{"formula": "stishovite (silica)", "case": "Cd incorporated on the Si sublattice (Cd_Si), 1 out of 16", "experimental value": "undoped SiO2 (P42/mnm): optical gap = 8.75 eV (single crystal, 290 K, optical absorption threshold)", "xc": "DFT-PBEsol", "theoretical largest energy gap near the Fermi level [eV]": 4.827, "theoretical energy gap between occupied and unoccupied states [eV]": 0.000}
{"formula": "ScIn3S6", "sg": "P2_1/m", "case": "neutral In vacancy defect (Vac_In) (site 2 of 3), calculated in a cell of 40 atoms", "xc": "DFT-PBEsol", "theoretical largest energy gap near the Fermi level [eV]": 1.004, "theoretical energy gap between occupied and unoccupied states [eV]": 0.000}
{"formula": "Ag2AlAsS4", "sg": "P1", "case": "Pb incorporated on the As sublattice (Pb_As), 1 out of 4", "xc": "WC", "theoretical largest energy gap near the Fermi level [eV]": 1.204, "theoretical energy gap between occupied and unoccupied states [eV]": 0.000}
{"formula": "In7AlP7As", "sg": "Pm", "case": "neutral As-on-P antisite (site 2 of 7), 32-atom cell", "xc": "RS-DDH", "theoretical largest energy gap near the Fermi level [eV]": 1.220, "theoretical energy gap between occupied and unoccupied states [eV]": 1.220}
{"formula": "cubic barium zirconate", "case": "Gd incorporated on the Ba sublattice (Gd_Ba), Gd doping level: 25%", "experimental value": "undoped BaZrO3 (cubic perovskite, Pm-3m): band gap = 5.3 eV", "xc": "DFT-HSE06", "theoretical largest energy gap near the Fermi level [eV]": 4.764, "theoretical energy gap between occupied and unoccupied states [eV]": 0.000}
{"formula": "Pd2TlSe3", "sg": "P-3m1", "xc": "DFT-r2SCAN", "remark": "doubtful", "theoretical largest energy gap near the Fermi level [eV]": 0.330, "theoretical energy gap between occupied and unoccupied states [eV]": 0.330}
{"formula": "SrTa4O11", "sg": "P6_322", "case": "Ge incorporated on the O sublattice (Ge_O) (site 3 of 3), 1 out of 22", "xc": "DFT-HSE06", "theoretical largest energy gap near the Fermi level [eV]": 2.940, "theoretical energy gap between occupied and unoccupied states [eV]": 1.344}
{"formula": "Pt2SSe3", "case": "two-dimensional structure", "xc": "HISS", "theoretical largest energy gap near the Fermi level [eV]": 2.312, "theoretical energy gap between occupied and unoccupied states [eV]": 2.312}
{"formula": "ScGeSbTe4", "sg": "Cm", "case": "Sn incorporated on the Ge sublattice (Sn_Ge) (site 1 of 2), Sn doping level: 12.5%", "xc": "DFT-HSE06", "remark": "doubtful: the cells may differ in a second way, such as a distortion that only some of them made, so their differences needn't come from the stated change", "theoretical largest energy gap near the Fermi level [eV]": 0.513, "theoretical energy gap between occupied and unoccupied states [eV]": 0.513}
{"formula": "In5Al3P5As3", "sg": "P3m1", "xc": "DFT-HSE06", "theoretical largest energy gap near the Fermi level [eV]": 1.456, "theoretical energy gap between occupied and unoccupied states [eV]": 1.456}
{"formula": "SrClBr", "sg": "P4/nmm", "case": "neutral Cl vacancy, 24-atom cell", "xc": "evGW0@r2SCAN", "theoretical largest energy gap near the Fermi level [eV]": 3.366, "theoretical energy gap between occupied and unoccupied states [eV]": 2.210}
{"formula": "Sn2Sb2Te5", "sg": "P-3m1", "xc": "DFT-HSE06", "theoretical largest energy gap near the Fermi level [eV]": 0.526, "theoretical energy gap between occupied and unoccupied states [eV]": 0.526}
{"formula": "InGaBP3", "sg": "Imm2", "case": "neutral In-on-Ga antisite (In_Ga), calculated in a cell of 30 atoms", "xc": "TPSSh", "theoretical largest energy gap near the Fermi level [eV]": 0.994, "theoretical energy gap between occupied and unoccupied states [eV]": 0.994}
{"formula": "Ca2Nb2O7", "sg": "Fd-3m", "case": "Rh substituting for Nb, 1 in 8", "experimental value": "undoped Ca2Nb2O7 (phase not stated): band gap = 4.3 eV (powder)", "xc": "DFT-HSE06", "theoretical largest energy gap near the Fermi level [eV]": 1.559, "theoretical energy gap between occupied and unoccupied states [eV]": 0.146, "total magnetization of the cell [Bohr magnetons]": 2, "maximum local spin moment [Bohr magnetons]": 1.024}
{"formula": "germanium telluride (GeTe)", "case": "two-dimensional structure", "xc": "DFT (LDA)", "theoretical largest energy gap near the Fermi level [eV]": 1.515, "theoretical energy gap between occupied and unoccupied states [eV]": 1.515}
{"formula": "MgSe2", "sg": "R-3m", "case": "neutral Se-on-Mg antisite (Se_Mg), calculated in a cell of 24 atoms", "xc": "DFT-HSE06", "remark": "doubtful: the cell's symmetry or starting geometry may have kept it from a lower structure", "theoretical largest energy gap near the Fermi level [eV]": 0.358, "theoretical energy gap between occupied and unoccupied states [eV]": 0.000}